Compound & Symmetry & System & Method & Result & experimental value \\
\hline
InGaAl3As5 & Imm2 & - & r2SCAN meta-GGA & a-axis lattice constant 4.069 Å; lattice parameter b 4.073 Å; lattice parameter c 28.83 Å; density 4.449 g/cm³; mean nearest-neighbor separation 2.478 Å & - \\
CsZn4P3 & P4/mmm & +2.4% uniaxial strain along [001] & r2SCAN meta-GGA & a-axis lattice constant 4.043 Å; lattice parameter c 10.68 Å; density 4.638 g/cm³; mean nearest-neighbor separation 2.589 Å; distance from zinc to the closest atom in its first coordination shell 2.394 Å; distance from zinc to the furthest atom in its first coordination sphere 2.573 Å & unstrained CsZn4P3 (P4/mmm): a = 4.085, c = 10.333 Å (200 K, diffraction) \\
SrMgIn$_4$Pd$_2$ & Immm & - & r2SCAN meta-GGA & a-axis lattice constant 4.371 Å; lattice parameter b 8.032 Å; lattice parameter c 10.53 Å; density 7.043 g/cm³; mean nearest-neighbor separation 2.747 Å & - \\
CuGa$_5$O$_8$ & F$\bar{4}$3m & - & r2SCAN meta-GGA & a-axis lattice constant 8.328 Å; density 6.211 g/cm³; mean nearest-neighbor separation 1.943 Å; mean nearest-neighbour (NN) distance of gallium for a coordination number of 4 1.963 Å & - \\
CaGe$_4$O$_9$ & C2 & +1% biaxial strain in the (010) plane & r2SCAN meta-GGA & a-axis lattice constant 7.280 Å; lattice parameter b 11.02 Å; lattice parameter c 4.762 Å; density 4.597 g/cm³; mean nearest-neighbor separation 1.806 Å; distance from calcium to the closest atom in its first coordination shell 2.377 Å & unstrained CaGe4O9 (hexagonal): density = 4.61 g/cm³ \\
SbO$_2$At & Cmcm & -2% biaxial strain in the (001) plane & r2SCAN+D3(BJ) & a-axis lattice constant 3.751 Å; lattice parameter b 20.70 Å; lattice parameter c 4.034 Å; density 7.713 g/cm³; mean nearest-neighbor separation 2.268 Å; distance from antimony to the closest atom in its first coordination shell 1.916 Å & - \\
Cs$_3$TlF$_4$ & R3m & - & HSE06 hybrid DFT & a-axis lattice constant 8.545 Å; lattice parameter c 10.40 Å; density 5.145 g/cm³; mean nearest-neighbor separation 2.718 Å; distance from thallium to the closest atom in its first coordination shell 2.430 Å; distance from thallium to the furthest atom in its first coordination sphere 2.430 Å & - \\
ScGaAl$_2$N$_4$ & Pmm2 & +4.5% biaxial strain in the (001) plane & r2SCAN meta-GGA & a-axis lattice constant 3.341 Å; lattice parameter b 6.699 Å; lattice parameter c 4.253 Å; density 3.919 g/cm³; mean nearest-neighbor separation 1.954 Å; distance from aluminum to the closest atom in its first coordination shell 1.926 Å & - \\
H$_3$SI & R3m & - & HSE06+D3 & a-axis lattice constant 5.813 Å; lattice parameter c 9.579 Å; density 2.879 g/cm³; mean nearest-neighbor separation 1.600 Å; mean nearest-neighbour (NN) distance of iodine for a coordination number of 3 2.467 Å & - \\
Al$_2$Ga$_2$PAs$_3$ & Pmm2 & - & HSE06 hybrid DFT & a-axis lattice constant 3.982 Å; lattice parameter b 3.981 Å; lattice parameter c 11.25 Å; density 4.181 g/cm³; mean nearest-neighbor separation 2.429 Å & - \\
germanium carbide & P$\bar{6}$m2 & -3% biaxial strain in the (0001) plane & r2SCAN meta-GGA & a-axis lattice constant 3.124 Å; lattice parameter c 10.88 Å; density 6.115 g/cm³; mean nearest-neighbor separation 1.855 Å; distance from carbon to the closest atom in its first coordination shell 1.599 Å; distance from carbon to the furthest atom in its first coordination sphere 1.965 Å & - \\
TaPd$_2$ & Cmcm & - & DFT (PBEsol) & a-axis lattice constant 8.359 Å; lattice parameter b 4.730 Å; lattice parameter c 4.706 Å; density 14.06 g/cm³; mean nearest-neighbor separation 2.694 Å; distance from tantalum to the closest atom in its first coordination shell 2.694 Å & - \\
GaAl5P6 & P-4m2 & - & r2SCAN meta-GGA & a-axis lattice constant 3.868 Å; lattice parameter c 16.40 Å; density 2.643 g/cm³; mean nearest-neighbor separation 2.368 Å & - \\
In$_3$GaSe$_4$ & R3m & - & r2SCAN+D3(BJ) & a-axis lattice constant 3.951 Å; lattice parameter c 50.16 Å; density 5.362 g/cm³; mean nearest-neighbor separation 2.599 Å & - \\
Y$_6$C$_2$NO$_3$ & C2/m & - & r2SCAN meta-GGA & a-axis lattice constant 6.037 Å; lattice parameter b 10.46 Å; lattice parameter c 6.013 Å; density 5.749 g/cm³; mean nearest-neighbor separation 2.446 Å; β (conventional cell) 109.5 degrees & - \\
SrAlSnH & P3m1 & - & r2SCAN meta-GGA & a-axis lattice constant 4.494 Å; lattice parameter c 5.126 Å; density 4.340 g/cm³; mean nearest-neighbor separation 2.187 Å & - \\